crystal; symmetry; case; experiment; method; result
TaIrZn2; F-43m; -; -; HISS; "computed smallest direct gap 1.617 eV; hole mass (harmonic mean over directions) 0.458 m_e"
(110) cubic barium calcium tungstate surface; -; slab thickness = 8.9 Å; bulk Ba2CaWO6 (I4/m): band gap = 3.6 eV (powder, diffuse reflectance); HISS+SOC; computed smallest direct gap 4.369 eV
(010) NaSO2Br surface; P21/m; slab thickness = 5.5 Å; -; HSE06; computed smallest direct gap 2.753 eV
(010) NaHgSe surface; C2/m; slab thickness = 8.0 Å; -; HSE06; computed smallest direct gap 2.656 eV
(010) AgCd2GaSe4 surface; Cm; slab thickness = 10.4 Å; bulk AgCd2GaSe4 (Pmn21): band gap = 1.7 eV (293 K, optical absorption edge); PBEsol; computed smallest direct gap 0.968 eV
LaAuO3; P21/m; (100) surface, 15.3 Å film; -; HSEsol; computed smallest direct gap 3.306 eV
(11-20) MgPbSSe surface; P-6m2; slab thickness = 6.0 Å; -; HISS; computed smallest direct gap 1.324 eV
(100) Ga5P2As2Sb surface; C2; slab thickness = 8.9 Å; -; HISS; computed smallest direct gap 1.589 eV
Ag2InGaTe4; I-42m; -; AgGa0.5In0.5Te2 (alloy, I-42d): band gap = 1.14 eV (film, optical absorption); r2SCAN; computed smallest direct gap 0.186 eV
(010) B3NPAs surface; Cm; slab thickness = 7.4 Å; -; PBEsol; computed smallest direct gap 1.099 eV
AgPbAsS3; P21/c; (001) surface, 3.6 Å film; -; HSE06; computed smallest direct gap 2.567 eV
Ga2AlSb3; Cmc21; (100) surface, 6.5 Å film; -; HSEsol; computed smallest direct gap 1.577 eV